Formula & Symmetry & System & Functional & Remark & Result & lab value \\
\hline
O$_{8}$Sr$_{3}$V$_{2}$ & R$\bar{3}$m, No. 166 & - & DFT (PBEsol) & - & cell volume per atom 13.9 A^3/atom & volume = 14.10 Å³/atom (diffraction) \\
CoFeNi$_{5}$Pd$_{4}$ & Cm, No. 8 & - & r2SCAN meta-GGA & - & density of states N(E) averaged over approximately E$_{F}$ ± 0.4 eV 0.840 states/eV per atom; spin polarization near the Fermi level -66.60 %; largest local spin magnetic moment μ$_{spin}$ 3.273 μB & - \\
MgIrAgIn & P-43m & - & DFT-LDA & doubtful: it includes the strain energy of another functional's geometry & energy difference ΔE with respect to the F$\bar{4}$3m ordered configuration -7.596 meV atom⁻¹ & - \\
O$_{8}$Si$_{3}$Ti & P2/m, No. 10 & (001)-plane biaxial strain: +1% & revTPSS & - & calculated min. direct gap 1.203 eV & - \\